Simulation summary

Compound  Symmetry  Method  Volume per atom [Å³/atom]  experimental value
Na2ZnNiO4  P4122  r2SCAN  10  -
ordered Hg₀.₂₅Cd₀.₇₅Te  P4̄3m, #215  r²SCAN+rVV10  35  -
Bi(TeO₃)I  Pmn2₁, #31  HSE06  27  Bi(TeO3)I (P4/nmm): volume 19.68 Å³/atom (293 K, diffraction)
PbNi₂O₃  P4/nmm, #129  r²SCAN+U  13  -
AgAu2TaSe4  P-42m  r²SCAN+rVV10  28  -
Cd₃₁Be₇Ga₂S₄₀  P1, #1  r²SCANh  23  -
CsNaIn₂O₄  R3̄m, #166  r²SCANh  14  -
sodium cuprate(III)  Cmcm, #63  r2SCAN  13  NaCuO2 (C2/m): volume 11.44 Å³/atom (diffraction)